Calculated properties

Crystal & Space group & System & Theory & Remark & Result & experimental value \\
\hline
IrRh$_6$Zn & P4/mmm, no. 123 & neutral Ir antisite on the Zn site, 32-atom cell & HSE06 & - & mean density of states in a window of roughly ±0.4 eV centred on E$_F$ 0.670 states/eV per atom & - \\
Pd3Au & I4/mmm & (100) surface, 5.9 Å film & LDA & - & mean density of states in a window of roughly ±0.2 eV centred on E$_F$ 1.872 states/eV per atom & - \\
ZrMo$_6$P$_4$ & P-6m2, no. 187 & - & AM05 & - & mean density of states in a window of roughly ±0.4 eV centred on E$_F$ 0.688 states/eV per atom & - \\
CaPtF$_6$ & R-3, no. 148 & Ca-site Cd, 1 in 4 & HISS & doubtful: it relaxed to a cell whose proportions differ from the given one's by over 8% & computed largest energy gap near the Fermi level 5.463 eV; computed gap between the highest occupied and lowest unoccupied levels 5.463 eV & - \\
Ba2LaRuO6 & P-1 & neutral Ba vacancy, 30-atom cell & r2SCAN & not the ground state & computed largest energy gap near the Fermi level 0.357 eV; computed gap between the highest occupied and lowest unoccupied levels 0.000 eV & - \\
Sb$_2$Se$_2$Te & R3m, no. 160 & Sb-site Ir (next to 6 Se), 1 in 14 & r2SCAN+rVV10 & - & substitution energy 0.53 eV & - \\
MnCo$_8$ & I4/mmm, no. 139 & - & MEAM (force field) & - & VRH shear modulus G 80.67 GPa; aggregate Young's modulus Y (VRH) 212.3 GPa; second-order elastic constant C$_{11}$ 312.0 GPa; second-order elastic constant C$_{12}$ 112.8 GPa; second-order elastic constant C$_{13}$ 152.4 GPa; second-order elastic constant C$_{33}$ 272.7 GPa & - \\
MgZrRuRh & F-43m & (110) surface, 8.9 Å film & r2SCAN+D3(BJ)-ATM & - & work function 4.25 eV & - \\
Zr3AlN & Cmcm & - & r2SCAN & - & cell parameter a 3.371 Å; b 11.54 Å; c-axis length 8.991 Å & a = 3.369, b = 11.498, c = 8.982 Å (single crystal, single-crystal X-ray diffraction, on the paper's own axes) \\
RbAgI$_2$ & I-4m2, no. 119 & (100) surface plane, 9.0 Å film & r2SCAN & - & computed smallest valence-to-conduction band gap at the same k-point 2.851 eV & - \\
In$_4$AlP$_3$As$_2$ & I-4m2, no. 119 & - & LDA & - & computed E$_g$ 0.40 eV & - \\
TaW$_2$Mo$_8$ & C2/m, no. 12 & (110) surface plane, 12.4 Å film & PBEsol & - & mean density of states in a window of roughly ±0.2 eV centred on E$_F$ 0.742 states/eV per atom & - \\
LaAuOS & Cmme, no. 67 & neutral vacant La site, 32-atom cell, from the pure elements & r2SCAN+D4 & - & energy of formation 11.13 eV & - \\
Au4Al & I4/m & (100) surface, 10.8 Å film & r2SCAN & - & average nearest-neighbor distance 2.606 Å; slab thickness between the outermost nuclei 10.22 Å; minimum atomic pair distance r$_{min}$ 2.516 Å & - \\
Mo$_{10}$B$_4$AsP & I422, no. 97 & - & r2SCAN & - & E$_{form}$ -0.37 eV atom⁻¹ & - \\
Fe$_5$Si & P-3m1, no. 164 & (11-20) surface plane, 7.9 Å film & PBEsol & - & surface energy 2.75 J m-2 & - \\
chalcopyrite AgInS2 & I-42d & Zr substituting for In, 1 in 8 & r2SCAN & doubtful: the moment doesn't fit the electron count, so bands are partly filled on this k-mesh & total spin magnetic moment of the cell 0.778 μB; maximum atom-resolved spin moment 0.343 μB & - \\
BaN$_3$Cl & P2$_1$/m, no. 11 & - & PBEsol+D3 & doubtful: it includes the strain energy of another functional's geometry & E$_{form}$ -1.19 eV atom⁻¹ & - \\
HPbOI & C2/m, no. 12 & sheet, 1 layer & GLLB-SC & - & computed E$_g$ 4.49 eV & - \\
AuCu$_4$Si & C2/m, no. 12 & neutral Cu antisite on the Au site, 24-atom cell, from the pure elements & r2SCAN & - & energy of formation 0.36 eV & - \\
RbLiZnO$_2$ & C2/m, no. 12 & Zn-site Mg, 1 in 6 & PBEsol & - & substitution energy -2.02 eV & - \\
Hf$_3$TaSiC & Aem2, no. 39 & - & optB86b-vdW & doubtful: it includes the strain energy of another functional's geometry & E$_{form}$ -0.44 eV atom⁻¹ & - \\
monazite-type BiPO$_4$ & - & P-site Si, 12.5% Si & HSE06 & doubtful: the cells may be in different spin or electronic states, so their differences needn't come from the stated change & computed largest energy gap near the Fermi level 5.173 eV & undoped BiPO4 (P21/c): band gap 3.87 eV (powder, diffuse reflectance) \\
Ca$_2$RuIr$_3$Si$_4$ & P-4m2, no. 115 & Ru-site Pd, 1 in 4 & HSE06 & - & substitution energy -0.21 eV & - \\
InAl$_5$P$_6$ & C222, no. 21 & P-site Si (next to 3 Al and 1 In), 1 in 12 & WC & doubtful: it includes the strain energy of another functional's geometry & substitution energy 2.25 eV & - \\
LaZnAs$_2$ & P4/nmm, no. 129 & (100) surface plane, 4.1 Å film & rev-vdW-DF2 & doubtful & mean density of states in a window of roughly ±0.2 eV centred on E$_F$ 0.562 states/eV per atom & - \\
Sn$_3$GeSi$_{12}$ & Cm, no. 8 & neutral vacant Sn site (next to 3 Si and 1 Sn), 32-atom cell, from the pure elements & LAK & doubtful: it includes the strain energy of another functional's geometry & energy of formation 0.03 eV & - \\
Ag2SnTe3 & Cc & As substituting for Te (site 3 of 3), 1 in 18 & LDA & - & substitution energy 0.59 eV & - \\
6R-TaS2 & R3m & Ce substituting for Ta (site 2 of 2), 1 in 8 & BEEF-vdW & - & substitution energy 0.09 eV & - \\
BaPt$_4$In$_6$ & I-42m, no. 121 & - & PBEsol & without LO-TO splitting & highest Γ-point phonon frequency 201 cm⁻¹ & - \\
CaInVF$_6$ & P312, no. 149 & neutral Ne interstitial, 27-atom cell & r2SCAN & - & computed gap between the highest occupied and lowest unoccupied levels 1.064 eV & - \\
CaMg3Bi3 & R-3 & neutral Mg vacancy, 28-atom cell, from the pure elements & SevenNet-l3i5 (machine-learned potential) & - & energy of formation 1.87 eV & - \\